DFT results

Compound  Space group  Method  Result  experimental value
SiO2  No. 152  r2SCAN+rVV10  incompressibility 43 GPa  bulk modulus = 37.8 GPa (295 K, Voigt-Reuss-Hill average of measured elastic constants)
Mg3Ga2O4  No. 1  r2SCAN  formation energy -1.94 eV atom⁻¹  -
DyLu2Co9  No. 166  r2SCAN  formation energy -0.15 eV atom⁻¹  -
W3MnRh4  No. 25  r2SCAN  volume per atom 14.5 Å^3/atom  -
In2Ge3Sb2  Pc  HSE06+D3  volume per atom 28.4 Å^3/atom  -
AlSn3Sb3  No. 156  r2SCAN+rVV10  magnetization M 0.00 μ_B/atom  -
MnC4N6  No. 58  r2SCAN  formation energy 0.18 eV atom⁻¹  -
Cu3NiO6  No. 5  r2SCAN+U  formation energy -0.63 eV atom⁻¹  -